DFT results

AlCuTe2 (I-42d) / Meep, on r2SCAN+rVV10 with the gap of HSE06 / ER of the wire-grid polarizer (WGP) at 193 nm: 24.8 dB / wire grid polarizer transmission (193 nm): 34 %
InZn2PN4 (Pmn2_1) / r2SCAN / modulus of elasticity in shear: 89 GPa / Young modulus: 229 GPa
Cd2SiS4 (I-42m) / strained cells' stresses (r2SCAN+rVV10) / longitudinal modulus M passed to AMSET: 58 GPa
Co3Si (P6_3/mmc) / LDA / modulus of elasticity in shear: 120 GPa / Young modulus: 317 GPa
scheelite HfGeO4 / PBEsol / modulus of elasticity in shear: 96 GPa / Young modulus: 253 GPa
Cu6YO8Cl (Fm-3m) / r2SCAN / calculated band gap E_g: 0.0 eV
zincblende AlSb / r2SCAN, of the electrons alone, at long wavelengths / n_max − n_min: 0.000 / refraction index: 3.194; vs measured: refractive index = 3.2 (298 K)
Al2ZnMg (Cmcm) / r2SCAN / volume per atom: 17 Å³ per atom
Cu3Ir (Pnma) / r2SCAN, for the best-conducting or the mean polarisation (remark: above a zero of ε1 at 5.87 eV that is too damped to count) / lowest plasmon energy for the most conductive or the average polarisation: 16.35 eV
MgB2C2 (Pnnm), (010) surface / r2SCAN (remark: may be polar) / surface energy: 1.8 J/m^2
zincblende GeSi / harmonic phonons in HSE06 (as a correction to r2SCAN's) / HSE06 mean phonon frequency ⟨ω⟩: 267 cm^-1 / HSE06 zero-point energy: 49.7 meV per atom / wavenumber of the softest cell-doubling phonon with the HSE06 hybrid functional (negative when imaginary): 84 cm^-1 / upper limit of the phonon spectrum calculated with HSE06: 422 cm^-1 / HSE06 rms displacement of Ge along one axis at 0 K: 0.0397 Å / HSE06 mean force constant of Ge: 207 N/m
K2MnSe2 (Ibam) / r2SCAN / cutoff MFP giving half of the total lattice thermal conductivity at 300 K by the BTE with the r2SCAN meta-GGA: 15.4 nm / four-phonon contribution to the total scattering rate of heat-carrying phonons at 300 K (BTE, r2SCAN): 12.5 %
Co3BiLi2O8 (P4_332), nonmagnetic calculation / r2SCAN+U / calculated band gap E_g: 1.9 eV
YGe2 (Cmcm) / r2SCAN / bulk elastic modulus: 79 GPa
ScVO3 (Pnma) / harmonic phonons in HSE06 (with PBEsol+U's Born charges) / HSE06 rms displacement of V along one axis at 298 K: 0.057 Å / centroid of the V partial vibrational density of states (VDOS) in HSE06: 313 cm^-1
alpha-PbO2-type SnO2, (110) surface plane / r2SCAN / IP: 7.5 eV; vs measured: SnO2 (P42/mnm): ionisation energy = 8.6 eV
Zn3Ag2La (P6/mmm) / r2SCAN / r2SCAN Fermi-surface spread of the superconducting gap Δ_k, including any spin-orbit correction: 74 % / clean-limit λ_L (r2SCAN, SOC-corrected where applicable): 49 nm / intrinsic coherence length ξ_0 (r²SCAN, SOC-corrected where applicable): 358 nm / λ_ep⟨(ħω)²⟩ in r²SCAN, including any correction for spin–orbit coupling: 73 meV² / logarithmic average phonon frequency ω_log in r2SCAN, including any spin-orbit correction: 9.8 meV
La2Sr2O5 (Cmcm) / r2SCAN+rVV10 / density ρ: 5.69 g/cm^3 / signed distance to the hull of all other phases (positive above): 64 meV per atom / atomisation energy per atom: 6.32 eV atom⁻¹
ErBa2SbO6 (Fm-3m), wavelength: 420 / HSE06 with independent particles, at 420 nm (remark: 4f levels left out) / real part of the refractive index at 420 nm from HSE06 bands (provided the direct gap exceeds the photon energy): 1.956 / 420 nm birefringence with the HSE06 hybrid functional (if the photon energy is less than the direct gap): 0.000
Fe2MgO4 (Fd-3m) / Meep, on r2SCAN with the gap of HSE06 / ER of the wire-grid polarizer (WGP) at 248 nm: 2.8 dB / wire grid polarizer transmission (248 nm): 90 %
scheelite-type CaMoO4 (I41/a) / r2SCAN+rVV10 / bulk elastic modulus: 90 GPa; vs measured: bulk modulus = 80 GPa
Sc2SO6 (P2_12_12_1), temperature: 300 / Boltzmann equation in the hybrid HSE06 / average κ_L at 300 K (HSE06, BTE): 4.59 W/m·K / smallest principal value of the HSE06 BTE lattice thermal conductivity tensor at 300 K: 4.25 W/m·K / HSE06 Boltzmann-transport lattice thermal conductivity anisotropy (highest/lowest direction) at 300 K: 1.13 / mean relative phonon linewidth at 300 K (BTE, HSE06): 1.64 % / coherence fraction κ_C/κ_L at 300 K (HSE06, BTE): 12.31 %
Ga5P3Se3 (Cc), temperature: 300, grain: 20 / r2SCAN+rVV10 / lattice thermal conductivity along the c axis at 300 K (BTE, r2SCAN): 11.19 W/m·K
In5La3O12 (Ia-3d) / r2SCANh / total magnetic moment per atom: 0.0 μB per atom
Ta2SbO6F (Imma) / r2SCAN / total magnetic moment per atom: 0.0 μB per atom
Ni3As2 (Ibam) / phonons alone in r2SCAN, at 300 K / electron λ_mfp (300 K, r2SCAN, any SOC correction applied): 7.6 nm / resistivity due to electron-phonon scattering at 300 K: 21.56 μΩ·cm
AlY5 (C2/m) / r2SCAN+rVV10 / E_f: -0.1 eV atom⁻¹
La2ScSi2 (P4/mbm) / r2SCAN+rVV10 / total magnetic moment per atom: 0.1 μB per atom
CoNi4O8 (C2/m) / r2SCAN+U / bulk elastic modulus: 133 GPa
Bi8S3 (R-3m) / r2SCAN / density ρ: 8.34 g/cm^3 / signed distance to the hull of all other phases (positive above): 37 meV per atom / atomisation energy per atom: 2.62 eV atom⁻¹ / DOS at the Fermi level: 0.06 per eV per atom
Bi2Ba5O2 (P4/mmm) / Meep, on r2SCAN+rVV10 with the gap of HSE06 / metalens zone efficiency at 633 nm: 13.8 %
Sb2SeS2 (Cm), nonmagnetic calculation / HSE06+D3 / calculated minimum direct energy gap: 0.90 eV / density ρ: 5.31 g/cm^3; vs measured: Sb2SeS2 (alloy, Pnma): band gap = 1.42 eV (film, optical transmission)